rVV10 predicts that monoclinic Ge₄O₂SeTe in Pm (remark: doubtful: so small a gap may close between the k-points) has a computed energy gap of 0.08 eV.
hybrid DFT (HSE06) predicts that TiO₂(B) has a computed energy gap of 4.42 eV. As measured, it has a band gap of 3.0 eV (TiO2 (B), n-type).
HSE06@PBE predicts that HfZrSnGeO8 in Pmmm has a computed energy gap of 3.12 eV.
DFT (LDA) gives an ultrathin sheet of rhombohedral Ga₂TeSe in R3m (3 layers) a computed energy gap of 0.60 eV. When GaTe0.5Se0.5 (alloy, monoclinic, C2/m) is measured, the band gap is 1.8 eV (nanostructure, photoluminescence).
WC gives an ultrathin sheet of Pb₂SO a computed energy gap of 1.32 eV.
DFT (r2SCAN) gives wurtzite InN in P63mc (remark: doubtful: the gap is so narrow that the bands may be crossed or inverted) a computed energy gap of 0.08 eV. In the lab, it shows a band gap of 0.7 eV (photoluminescence).
HSE06@PBE predicts that a (110) surface slab of KNaH₂ (about 10 Å thick ({100} on the underlying cubic axes), with Ag for the outermost K) has a computed energy gap of 2.19 eV.
rev-vdW-DF2 gives a (112̄0)-oriented rhombohedral Al₃InAsSb₃ surface in R3m (17.3 Å film) a computed energy gap of 0.47 eV.